First-principles data

| Compound | Symmetry | System | Method | Remark | Result | observed |
|---|---|---|---|---|---|---|
| CoGa₃Tm | Pnma | - | r2SCAN | - | heat of formation -0.50 eV per atom | - |
| iron orthogermanate | Fd-3m | - | HSE06 | - | calculated bandgap energy 2.17 eV | optical gap 2.3 eV (spinel, single crystal, approximate, optical absorption edge) |
| Co₃Pd | P6₃/mmc | - | PBEsol+DMFT at 600 K with a fixed double counting | - | magnetic-ion character at the poorer band edge in DMFT, set to 0 if gapless or if a wide band determines the gap 0.00 %; site-averaged persistent magnetic moment μ_Co in DMFT 1.10 Bohr magnetons | - |
| bixbyite-type ferric oxide | - | - | PBEsol+DMFT at 600 K, paramagnetic | - | largest single-axis instantaneous local moment from dynamical mean-field theory 4.75 Bohr magnetons; largest long-lived local moment along one axis in paramagnetic DMFT 4.72 Bohr magnetons; DMFT band gap in the paramagnetic phase 4.0 eV | band gap 1.9 eV (β) |
| (0001)-oriented Hf₅Sb₃Zn surface | P6₃/mcm | - | r2SCAN | - | workfunction 3.46 eV | - |
| O₁₃Te₅Y₂ | P-1 | - | r²SCAN+U | - | net magnetization 0.00 μB/atom | - |
| C₂GaNb₄ | P6₃/mmc | - | r2SCAN | - | V/N 14.4 A^3/atom | - |
| pyrochlore-type scandium disilicate | - | - | r2SCAN | - | calculated bandgap energy 4.32 eV | - |
| CuGaS₄Sn | I-4 | - | r²SCAN+rVV10 | - | calculated bandgap energy 1.31 eV | - |
| chromium tetrafluoride | C2/c | - | r²SCAN+U | - | V/N 12.5 A^3/atom | volume 12.42 Å³/atom (diffraction) |
| GeAs2Te4 | R-3m | - | r²SCAN+rVV10 | - | D_calc 6.22 g cm⁻³; cohesive energy Ec 2.88 eV per atom | density 6.26 g/cm³ (trigonal, X-ray density) |
| AgAlMg₂Se₄ | Pmn2₁ | - | r2SCAN | - | D_calc 4.06 g cm⁻³; E_hull (compound itself excluded from the hull) -1 meV per atom; cohesive energy Ec 3.61 eV per atom | - |
| (110)-oriented PTc₃ surface | I-42m | - | r2SCAN | - | specific surface energy 1.60 J/m^2 | - |
| Ca2PdSi | Amm2 | - | r2SCAN | - | D_calc 3.60 g cm⁻³; E_hull (compound itself excluded from the hull) 67 meV per atom; cohesive energy Ec 3.89 eV per atom; density of states at the Fermi energy 0.54 per eV per atom | - |
| tantalum monoboride | Cmcm | - | PBEsol | - | G 227 GPa; E 544 GPa | - |
| B₂FeRh₂Ru₃Ti₂ | P2/m | - | r2SCAN | - | net magnetization 0.03 μB/atom | B2FeRh2Ru3Ti2 (P4/mbm): saturation moment per atom 0.17 μB (5 K, at 7 T) |
| CoZr₃ | Cmcm | - | r2SCAN | - | D_calc 6.93 g cm⁻³; E_hull (compound itself excluded from the hull) 24 meV per atom; cohesive energy Ec 5.58 eV per atom; density of states at the Fermi energy 0.99 per eV per atom | density 7.07 g/cm³ (PuBr3 (BRe3) type) |
| Be₂CdSe₃ | Fdd2 | - | a photovoltaic cell's simulation (drift-diffusion, with HSE06's gap and AMSET on r²SCAN's bands) | - | photovoltaic efficiency η under lamplight 0 % | - |
| AsMnPd | Pnma | - | r2SCAN | - | calculated bandgap energy 0.00 eV | - |
| (10-11)-oriented GdNi₃ surface | R-3m | - | r2SCAN | - | workfunction 3.06 eV | - |
| Cr2Th3N6 | I4/mmm | (100) surface | r2SCAN | - | specific surface energy 1.47 J/m^2 | - |
| Cr3GeN | P-421m | - | PBEsol | the magnetic order is undecided | maximum on-site magnetic moment 0.40 Bohr magnetons; μ0M 0.10 T; modulus of the electron spin polarization P(EF) 15 % | - |
| forsterite (magnesium orthosilicate) | Pnma | - | r²SCAN+rVV10 | - | heat of formation -3.13 eV per atom | formation enthalpy -2175.7 kJ/mol (forsterite, 298 K) |
| N₈Sc₅Zr₃ | R-3m | - | r2SCAN | - | incompressibility 231 GPa | - |